Simulation summary

When C₃GeSi₃Sn in #6 (+0.75% uniaxial strain along [001]) is calculated with r2SCAN, the near-Fermi-level density of states (DOS, window half-width ≈ 0.4 eV) is 0.073 states/eV per atom, the energy difference ΔE with respect to the unstrained lattice is 0.699 meV/atom and the axial stress under uniaxial loading (tensile positive) is 2.171 GPa. When CuLi₂MoNaSe₄ in #111 is calculated with HSE06 (remark: not the ground state), the largest local spin magnetic moment μ_spin is 1.506 μB. We ran MACE-MPA-0 (machine-learned potential) on NbO₃Sr in #127 and found that its volume per atom is 13.5 A^3/atom. As measured, NbO3Sr (Pnma) has a volume of 13.07 Å³/atom (diffraction). We ran PBE+D3(BJ) on HfS₄W in #187 (on the lattice of WVS4) and found that its ⟨dNN⟩ is 2.434 angstrom and its mean bond length between the Hf site and its 6 nearest neighbours is 2.468 angstrom. When TiMo2 in Fmmm is calculated with PBE, the lattice parameter along the a axis is 3.152 angstrom, the b is 4.569 angstrom, the c-axis length is 13.27 angstrom, the theoretical density is 8.337 g cm⁻³, the ⟨dNN⟩ is 2.697 angstrom and the minimum first-shell coordination distance d_min of Ti is 2.733 angstrom. We ran PBEsol on GaBP2 in P3m1 (-1% biaxial strain in the (0001) plane) and found that its out-of-plane strain ε⊥ for the (0001) orientation is 0.270 %. We ran PBEsol on K₂NbO₆Sb in #25 (-2% biaxial strain in the (100) plane) (remark: doubtful) and found that its harmonic average of the effective mass of holes over crystal directions is 1.183 mₑ. When KScHf2O6 in Pmm2 is calculated with PBE, the calculated E_gap is 2.90 eV.